DFT results

B3LuO6 [Ibam] / r2SCAN+rVV10 / calculated minimum direct energy gap: 5.91 eV
VSbO4 [Pmn21] / r²SCAN / net magnetic moment μ: 0.00 μ_B/atom
GeNi3Te2 [P6_3/mmc] / r2SCAN+rVV10, from the Fermi surface / mean plasma frequency: 3.87 eV
Au2Ca5 [C2/c] / r2SCAN+rVV10 / E_f: -0.54 eV per atom
BaO10Sc2Si3 [P2_1/m] / r²SCAN / net magnetic moment μ: 0.00 μ_B/atom
NNbS [P2_1/m] / r²SCAN / optical dielectric constant calculated with r2SCAN: 11.88
GeNaNi [P4/nmm] / r²SCAN / calculated bandgap: 0.00 eV
PtY2 [Pnma], wavelength: 633, thickness: 10 / r²SCAN / smallest principal plasma frequency ħω_p: 2.05 eV / optical reflectivity at a wavelength of 633 nm: 51 % / Q_LSP (−ε′/ε″) at 633 nm: 0.00 / lightness L*: 78 / CIELAB a*: -4 / b* (yellowness/blueness): 9
ilmenite-type CuO3V [R-3] / HSE06 / calculated bandgap: 1.45 eV
CaCdLi [Pnma] / r2SCAN, for the best-conducting or the mean polarisation (remark: above a zero of ε1 at 3.64 eV that is too damped to count) / energy ħω_pl of the lowest plasma resonance (highest-conductivity or mean polarisation): 8.56 eV
rhombohedral AlLaO3, temperature: 300, grain: 20 / GGA-PBEsol / κL in the highest-conductivity direction (BTE, PBEsol, 300 K): 9.29 W m-1 K-1 / average κL at 300 K without isotope scattering (PBEsol, phonon BTE): 7.94 W m-1 K-1 / τ_4ph⁻¹/τ_tot⁻¹ of heat-carrying modes (300 K, BTE, PBEsol): 11 % / phonon mean free path at 50% cumulative lattice thermal conductivity at 300 K (BTE, PBEsol): 3.4 nm
H5IrMg2 [I4mm] / r²SCAN / mean atomic volume: 9.1 Å³ per atom
NaC4N3 [R-3c] / r²SCAN / calculated minimum direct energy gap: 3.99 eV
H4MgSc [R-3m] / GGA-PBEsol / electrical resistivity at 300 K: 18.7 μΩ-cm
GeYb2 [Fm-3m] / PBEsol, at 300 K with vibrations / PBEsol volume at 300 K including vibrational effects: 28.17 Å³ per atom [experiment: GeYb2 (Pnma): volume 27.43 Å³/atom (diffraction)]
O5Ti4 [I4/m] / r²SCAN / E_f: -2.95 eV per atom